At the r²SCAN+D3(BJ) level, ordered Ba₀.₅Sr₀.₅Hf₀.₅Ti₀.₅O₃ [Pmm2] shows a volume of 13.3 Å³ per atom.

At the r2SCAN level, In₂WO₆ [P4₂/mnm] shows a volume of 12.3 Å³ per atom.

According to MACE-MPA-0 (machine-learned potential), MgCdZnTe3 [P3m1] has a volume of 33.8 Å³ per atom.

At the PBE level, ordered Mg₀.₅Zn₀.₅S₀.₅Se₀.₅ [P3m1] shows a volume of 23.4 Å³ per atom.

According to PET-OMat-S (machine-learned potential), Cu₃VSe₃S [R3m] has a volume of 21.6 Å³ per atom.

At the LDA level, K2NaAlH6 [Fm-3m] shows a volume of 11.6 Å³ per atom.

According to PET-MAD-S 1.6 (machine-learned potential), Co₂NiSi₆ [Immm] has a volume of 12.6 Å³ per atom.

According to PET-OMAD-S (machine-learned potential), ordered Hf₀.₂₅Ti₀.₇₅N [C2/m] has a volume of 9.9 Å³ per atom.

According to PBEsol, CuAu-ordered InGaP2 [P-4m2] has a volume of 22.6 Å³ per atom.

According to PBE, ordered GeTe₀.₇₅S₀.₂₅ [R3m] has a volume of 26.7 Å³ per atom.

According to PET-OMAD-S (machine-learned potential), InGaS₃ [R3c] has a volume of 19.9 Å³ per atom.

According to PBEsol, MnWO4 [P2/c] has a volume of 11.2 Å³ per atom. Experimentally, MnWO4 (P2/c) has a volume of 11.58 Å³/atom (diffraction).

According to PET-OMAD-S+D3(BJ) (machine-learned potential), ordered In₀.₄Al₀.₆As [Imm2] has a volume of 24.1 Å³ per atom.

At the r²SCAN+rVV10 level, ordered Sn₀.₁₂₅Si₀.₁₈₇₅Ge₀.₆₈₇₅ [Pm] shows a volume of 23.6 Å³ per atom.

According to MACE-MPA-0+D3(BJ) (machine-learned potential), scheelite-type ZrGeO₄ has a volume of 10.7 Å³ per atom. In experiments on it, the volume is 10.41 Å³/atom (diffraction).

According to r2SCAN, AuCuSn₂ [R3] has a volume of 20.9 Å³ per atom.

According to PBEsol, Y₃InAs₂Br₆ [Fmmm] has a volume of 30.0 Å³ per atom.

At the PET-OMat-S+D3(BJ) (machine-learned potential) level, 3R-MoS₂ [R3m] shows a volume of 17.5 Å³ per atom. Measurements on it find a volume of 17.68 Å³/atom (diffraction).

At the PBE level, ordered Sc₀.₂₅In₀.₂₅Al₀.₅N [Pm] shows a volume of 12.7 Å³ per atom.

According to PET-MAD-S 1.6 (machine-learned potential), AlF₃ [R3̄m] has a volume of 11.7 Å³ per atom. When AlF3 (R-3c) is measured, the volume is 10.90 Å³/atom (diffraction).

According to PBE, AgLiSe [F4̄3m] has a volume of 20.5 Å³ per atom.

According to MACE-MPA-0 (machine-learned potential), Sc₃TaO₇ [C222₁] has a volume of 12.0 Å³ per atom.

According to r²SCAN+rVV10, YScInN₃ [I4mm] has a volume of 12.9 Å³ per atom.

At the PBEsol level, zinc-blende GaAs [F4̄3m] shows a volume of 22.7 Å³ per atom. Experimentally, it has a volume of 22.59 Å³/atom (diffraction).